## Be2PN3 in #36
HSE06 hybrid DFT results
calculated Eg^dir: 6.48 eV

## K4RuF6 in R-3c
HSE06 hybrid DFT results
calculated Eg^dir: 3.99 eV

## beryllium molybdenum oxide (Be4MoO7) in #216
HSE06 hybrid DFT results
calculated Eg^dir: 3.17 eV
calculated band gap including spin-orbit coupling: 3.07 eV

## zirconium tin oxide (Zr3SnO8) in #7
HSE06 hybrid DFT results
calculated Eg^dir: 5.14 eV
mass density: 6.14 g/cm³
decomposition energy (negative if stable): 32 meV/atom

## zinc indium tin nitride (ZnIn3SnN5) in #4
HSE06 hybrid DFT results
calculated Eg^dir: 0.95 eV

## LaSb3Te7Se2 in #160
HSE06 hybrid DFT results
calculated Eg^dir: 0.56 eV
calculated band gap including spin-orbit coupling: 0.16 eV

## K6Cd3V4S16 in I-43d
HSE06 hybrid DFT results
calculated Eg^dir: 2.25 eV

## ordered Ga0.2Al0.8N in #160
HSE06 hybrid DFT results
calculated Eg^dir: 4.55 eV
calculated band gap including spin-orbit coupling: 4.11 eV
mass density: 3.88 g/cm³
decomposition energy (negative if stable): 27 meV/atom

## NiPSe in #60
HSE06 hybrid DFT results
calculated Eg^dir: 1.60 eV

## MgZnO2 in P-4m2
HSE06 hybrid DFT results
calculated Eg^dir: 3.67 eV
mass density: 4.25 g/cm³
decomposition energy (negative if stable): 60 meV/atom
expt.: MgZnO2 (alloy, P63mc): band gap 4.5 eV (film)

## Sr6Sn2NH in #225
HSE06 hybrid DFT results
calculated Eg^dir: 0.54 eV

## PtRh2O5 in C2/c
HSE06 hybrid DFT results
calculated Eg^dir: 1.49 eV
mass density: 9.28 g/cm³
decomposition energy (negative if stable): 89 meV/atom

## Ni2MnSeS2 in #194
r2SCAN meta-GGA results
calculated Eg^dir: 1.07 eV

## hafnium molybdenum oxide (HfMo3O8) in #156
HSE06 hybrid DFT results
calculated Eg^dir: 2.05 eV

## Na3In2Hf4N8F in #156
HSE06 hybrid DFT results
calculated Eg^dir: 2.99 eV
mass density: 8.39 g/cm³
decomposition energy (negative if stable): 73 meV/atom

## Bi2SiTe4 in #166
HSE06+D3 results
calculated Eg^dir: 0.66 eV
mass density: 7.67 g/cm³
decomposition energy (negative if stable): 105 meV/atom

## Cu2CdSiTeSe3 in #8
HSE06 hybrid DFT results
calculated Eg^dir: 1.40 eV
mass density: 5.46 g/cm³
decomposition energy (negative if stable): 13 meV/atom

## barium yttrium aluminum oxide (Ba2YAlO5) in #11
HSE06 hybrid DFT results
calculated Eg^dir: 5.11 eV

## LiAg2SbO4 in P2/m
HSE06 hybrid DFT results
calculated Eg^dir: 1.95 eV
calculated band gap including spin-orbit coupling: 1.72 eV
mass density: 6.51 g/cm³
decomposition energy (negative if stable): 32 meV/atom

## SnGeTe2 in Pm
HSE06 hybrid DFT results
calculated Eg^dir: 0.25 eV

## lithium oxide (Li2O) in #141
HSE06 hybrid DFT results
calculated Eg^dir: 4.26 eV

## lithium copper telluride (LiCuTe) in #166
HSE06 hybrid DFT results
calculated Eg^dir: 2.33 eV

## Cs2W3Mo3Se6 in P-6
r2SCAN+rVV10 results
calculated Eg^dir: 0.42 eV

## Zn6GeO8 in #111
HSE06 hybrid DFT results
calculated Eg^dir: 3.02 eV

## zinc beryllium sulfide (ZnBe2S3) in #119
HSE06 hybrid DFT results
calculated Eg^dir: 4.31 eV
mass density: 3.09 g/cm³
decomposition energy (negative if stable): 36 meV/atom

## FePS3 in #12
HSE06 hybrid DFT results
calculated Eg^dir: 2.84 eV

## calcium oxide (CaO) in #194
HSE06 hybrid DFT results
calculated Eg^dir: 5.55 eV
mass density: 3.35 g/cm³
expt.: CaO (NaCl type, Fm-3m): smallest direct gap 6.88 eV (single crystal, 2 K, direct gap at X point); CaO (lime, cubic, Fm-3m): density 3.4 g/cm³

## MgHgO2 in R-3m
HSE06 hybrid DFT results
calculated Eg^dir: 3.68 eV

## Cs6Sr2Si2S8IBr in #4
HSE06 hybrid DFT results
calculated Eg^dir: 4.08 eV
calculated band gap including spin-orbit coupling: 4.08 eV

## (NH4)3PbBiGe2Te4F4 in #160
HSE06 hybrid DFT results
calculated Eg^dir: 1.36 eV

## lanthanum nickel oxide (LaNiO) in #166
r2SCAN meta-GGA results
calculated Eg^dir: 0.47 eV

## Ag2HgThTi4O12 in #71
r2SCANh results
calculated Eg^dir: 1.84 eV
calculated band gap including spin-orbit coupling: 1.82 eV
mass density: 7.57 g/cm³
decomposition energy (negative if stable): 49 meV/atom